First-principles data

intermetallic Fe$_{7}$Ni$_{3}$ (P4/mmm, No. 123) / r2SCAN / volume 11.5 Å³/atom
In$_{2}$Ag$_{2}$GeS$_{6}$ (Cc, No. 9) / r2SCAN+rVV10 / volume 22.9 Å³/atom
samarium gallium oxide Sm$_{3}$GaO$_{6}$ (Cmc2$_{1}$, No. 36) / HSE06 / volume 14.2 Å³/atom; vs experiment: volume = 14.28 Å³/atom (diffraction)
Ca8In3 (P-1) / r2SCAN / volume 33.4 Å³/atom
CdSnF6 (R-3) / r2SCAN+rVV10 / volume 14.2 Å³/atom; vs experiment: volume = 15.06 Å³/atom (diffraction)
CaFe5As3 (P21/m) / r2SCAN / volume 15.1 Å³/atom; vs experiment: volume = 14.78 Å³/atom (293 K, diffraction)
lithium niobium oxide Li$_{2}$Nb$_{4}$O$_{11}$ (Cc, No. 9), treated as non-magnetic / r2SCANh / volume 12.1 Å³/atom
Ca16RhSi7O32 (P1) / r2SCAN / volume 13.9 Å³/atom
Ti2CO (I41/amd) / r2SCAN / volume 10.0 Å³/atom
intermetallic Rh$_{2}$Al$_{5}$ (P6$_{3}$/mmc, No. 194) / r2SCAN / volume 15.1 Å³/atom
intermetallic Sc$_{2}$PdIn (P4/mmm, No. 123) / r2SCAN / volume 20.2 Å³/atom
CuGeAsSe (R3m, No. 160) / HSE06+D3 / volume 20.9 Å³/atom
magnesium beryllium telluride MgBe$_{2}$Te$_{3}$ (Cc, No. 9) / r2SCAN+rVV10 / volume 25.7 Å³/atom
ordered Mg$_{0.25}$Hg$_{0.25}$Zn$_{0.5}$Se (I-42m, No. 121) / r2SCANh / volume 25.1 Å³/atom
monoclinic AlGaO$_{3}$ / r2SCAN+rVV10 / volume 9.8 Å³/atom
LaRu2B2 (Fddd) / r2SCAN / volume 15.1 Å³/atom
cesium lutetium cadmium telluride CsLuCdTe$_{3}$ (Cmcm, No. 63) / HSE06 / volume 37.9 Å³/atom; vs experiment: volume = 36.40 Å³/atom (293 K, diffraction)
RuHg$_{7}$Ag$_{16}$Si$_{8}$O$_{32}$ (P1, No. 1) / r2SCAN / volume 14.1 Å³/atom
NiAg$_{24}$Sb$_{7}$O$_{32}$ (C2, No. 5) / r2SCAN / volume 13.6 Å³/atom
calcium copper fluoride CaCuF$_{4}$ (I4/mcm, No. 140) / r2SCAN+U+rVV10 / volume 12.3 Å³/atom; vs experiment: volume = 12.43 Å³/atom (diffraction)
HoO(NO3) (Aem2) / optB86b-vdW / volume 12.2 Å³/atom
uranium tungsten carbide UWC$_{2}$ (Pnma, No. 62) / r2SCAN / volume 12.7 Å³/atom
Ca3In2O6 (I4/mmm) / HSE06 / volume 14.5 Å³/atom
intermetallic ZrZnAl$_{2}$ (P4/mmm, No. 123) / r2SCAN+rVV10 / volume 16.6 Å³/atom